Calculated properties

| formula | space group | system | theory | remark | result | experimental value |
|---|---|---|---|---|---|---|
| GaAl4BN6 | Cm | - | PET-OMat-S (machine-learned potential) | - | formation energy -1.11 eV/atom | - |
| CuH | P63mc | - | DFT (PBE) | - | static dielectric constant 14.0 | - |
| IrPtSi2 | P21/m | - | r2SCAN meta-GGA | - | density of states within about 0.2 eV of the Fermi level 0.126 states/eV per atom | - |
| TaSbO₅ | #47 | - | DFT-LDA | doubtful: it includes the strain energy of another functional's geometry | formation energy -2.34 eV/atom | - |
| Ga₃Nb₃N₈ | #6 | -1% biaxial strain in the (100) plane | DFT (PBE) | - | lattice constant a 8.245 Å; lattice constant b 3.314 Å; lattice constant c 8.161 Å; density 5.015 g/cm³; mean distance to the nearest neighbour 1.937 Å; shortest distance from Ga to its first shell of neighbours 1.909 Å | - |
| hcp cadmium | - | - | rSCAN | - | volume 21.9 Å³/atom | volume 21.59 Å³/atom (diffraction) |
| ordered Hf₀.₂₅Ti₀.₇₅O₂ | #8 | +1.2% biaxial strain in the (010) plane | DFT (PBEsol) | - | volume 12.7 Å³/atom | - |
| ordered KCl₀.₅Br₀.₅ | #166 | -3% biaxial strain in the (0001) plane | vdW-DF2 | - | lowest optical phonon at the zone centre (negative if imaginary) 92.14 cm⁻¹ | - |
| MgZn₅O₆ | #8 | -0.8% biaxial strain in the (001) plane | DFT (PBE) | - | hole mass (harmonic mean over directions) 0.591 m_e; energy relative to the unstrained cell 0.909 meV/atom; mean in-plane stress, positive in tension -1.363 GPa | - |
| Ge₂In₂O₅ | #164 | - | DFT-LDA | - | theoretical band gap 0.26 eV | - |
| Sn₃Se₅S | - | 2D slab, +2% biaxial strain in its plane | DFT-LDA | - | electron effective mass 0.33 m_e | - |
| lithium hydride | #194 | - | DFT (PBEsol) | - | density 0.720 g/cm³; mean distance to the nearest neighbour 1.868 Å; lattice constant a 3.236 Å; lattice constant c 4.044 Å; mean distance from the H site to its 4 nearest neighbours 1.907 Å | LiH (rock-salt, Fm-3m): density 0.77 g/cm³ |
| cubic lead hafnate | - | - | mBJ | - | electron effective mass 0.35 m_e | - |
| SrZn₅ | #191 | - | DFT (PBEsol) | - | density 6.471 g/cm³; mean distance to the nearest neighbour 2.697 Å; lattice constant a 5.423 Å; lattice constant c 4.177 Å; mean distance from the Sr site to its 18 nearest neighbours 3.325 Å | a = 5.549, c = 4.283 Å (D2d) |
| Mn₂Mo | #194 | - | PET-OMat-S (machine-learned potential) | - | elastic constant C44 82.67 GPa; Poisson's ratio (Hill average) 0.338; longitudinal speed of sound in a polycrystal 6.438 km/s; transverse speed of sound in a polycrystal 3.185 km/s; elastic Debye temperature 460.9 K | - |
| ReSTe | #216 | +0.75% biaxial strain in the (001) plane | SevenNet-0 (machine-learned potential) | - | volume 22.9 Å³/atom | unstrained ReSTe (F-43m): volume 21.19 Å³/atom (diffraction) |